First-principles data

crystal  space group  system  measured  theory  remark  result
Pb3SeO6  Cmcm  -  -  rev-vdW-DF2  -  V/N 19.4 Å³ per atom
Cu2As2O7  #12  -  Cu2As2O7 (C2/c): volume = 12.40 Å³/atom (293 K, diffraction)  CHGNet 0.3.0 (machine-learned potential)  not the ground state  V/N 13.3 Å³ per atom
W2MoS9  #164  -  -  PET-MAD-S 1.6 (machine-learned potential)  without LO-TO splitting  highest-frequency Γ mode without LO–TO splitting 484 1/cm
Mg2TiZrO6  #146  -  -  RPBE  -  theoretical VBM–CBM gap 3.94 eV
MgCd3Cu2O6  #156  under biaxial strain of +1.6% in the (0001) plane  -  r²SCAN  -  DOS within ~0.4 eV of EF 0.261 states/eV per atom; ΔE vs. the undeformed cell 2.338 meV/atom; mean in-plane stress σ∥ (positive = tensile) 1.838 GPa
ZnTe  #181  -  -  Stillinger-Weber (force field)  doubtful: it relaxed to a cell whose proportions differ from the given one's by over 8%  lowest zone-centre optic mode frequency (negative when imaginary) 58.44 1/cm
alpha-Si3N4  P31c  +1.6% biaxial strain in the (11-20) plane  -  GFN1-xTB (tight binding)  doubtful  hole effective mass mh* harmonically averaged over directions 2.406 mₑ
kesterite Cu2ZnGeTe4  -  +1.6% (001) biaxial strain, out-of-plane dimension fixed  -  r²SCAN  -  mean nearest-neighbour distance 2.607 angstrom; shortest Zn–neighbor distance in the first coordination shell 2.665 angstrom; distance from Zn to its farthest first-shell neighbor 2.665 angstrom
ordered CdS0.6Se0.4  #160  -  -  PBEsol  -  theoretical VBM–CBM gap 0.58 eV
WSe3  Pm-3m  -  -  PBE  -  lowest zone-centre optic mode frequency (negative when imaginary) -54.78 1/cm
Ba3SnNb2O9  #123  -  -  MACE-MPA-0 (machine-learned potential)  -  G_VRH 74.09 GPa; Hill Young's modulus EH 186.8 GPa; stiffness matrix element C11 247.2 GPa; stiffness matrix element C12 71.97 GPa; stiffness matrix element C13 72.40 GPa; stiffness matrix element C33 243.5 GPa
Ga2GeSiO7  #8  -  -  revPBE  doubtful: it includes the strain energy of another functional's geometry  formation energy -1.80 eV/atom
CuMgAlAs2  #47  -  -  PBE  doubtful  Fermi-level density of states 0.358 states/eV per atom
RbZn2Al2  #139  -  -  PBEsol  -  theoretical VBM–CBM gap 0.00 eV
In3Ga3As5Sb  #8  [010] axis strained uniaxially by +1.5%  -  PBE  -  ΔE vs. the undeformed cell 1.344 meV/atom; uniaxial stress σ (positive in tension) 1.113 GPa
YScInN3  P3m1  -  -  PET-OMat-S (machine-learned potential)  -  G_VRH 91.78 GPa; Hill Young's modulus EH 231.6 GPa; stiffness matrix element C11 316.1 GPa; stiffness matrix element C12 99.42 GPa; stiffness matrix element C13 80.88 GPa; stiffness matrix element C33 306.1 GPa